C3H5N3O4S (P-1): theory against experiment

Volume. In the lab it is 10.46 Å³/atom (288 K, diffraction). Calculations give 9.82 Å³/atom with r2SCAN+rVV10.